crystal; space group; system; method; result; measured
TaCo2Ga; Fm-3m; -; DFT (PBEsol); "length of lattice vector a 5.876 angstrom; density 12.06 g/cm3; nearest-neighbor distance averaged over all atoms 2.544 angstrom; average distance from Ta to its 8 nearest neighbors 2.544 angstrom"; a = 5.923 Å (diffraction)
Y₃GeTe₂; No. 12; phosphorus-on-tellurium substitution (site 1 of 3), substitution level 1/12; r2SCAN meta-GGA; "length of lattice vector a 7.390 angstrom; b lattice parameter 12.79 angstrom; lattice parameter c 7.505 angstrom; mean dopant-site bond length (CN = 6) 2.864 angstrom; atomic volume change ΔΩ/Ω0 -1.318 %"; -
germanium oxide; No. 46; tin-on-germanium substitution, 12.5% Sn doping; HSE06 hybrid DFT; "length of lattice vector a 10.94 angstrom; b lattice parameter 8.609 angstrom; lattice parameter c 5.226 angstrom; mean dopant-site bond length (CN = 4) 1.928 angstrom; atomic volume change ΔΩ/Ω0 3.721 %"; -
scheelite-type zirconium(IV) silicate; -; carbon-on-silicon substitution, substitution level 1/4; HSE06 hybrid DFT; "length of lattice vector a 4.660 angstrom; lattice parameter c 10.48 angstrom; mean dopant-site bond length (CN = 4) 1.424 angstrom; atomic volume change ΔΩ/Ω0 -3.076 %"; -
CsSnSb; No. 156; tellurium-on-antimony substitution, substitution level 1/9; r2SCAN meta-GGA; "length of lattice vector a 4.570 angstrom; lattice parameter c 7.000 angstrom; mean dopant-site bond length (CN = 3) 3.127 angstrom; atomic volume change ΔΩ/Ω0 0.608 %"; -
La₂TiIr₄Ge₃; No. 115; -; r2SCAN meta-GGA; "length of lattice vector a 4.191 angstrom; lattice parameter c 10.71 angstrom"; -
LaZrPd₂; -; (110)-oriented film, approximately 7 Å thick, indexed in the unit cell of the ordered structure; DFT (PBEsol); "length of lattice vector a 4.742 angstrom; b lattice parameter 7.392 angstrom; nearest-neighbor distance averaged over all atoms 2.813 angstrom; z_max − z_min of the atomic positions 5.308 angstrom"; -
Ba₃MgAg₂; No. 123; -; r2SCAN meta-GGA; "length of lattice vector a 4.118 angstrom; lattice parameter c 12.90 angstrom"; -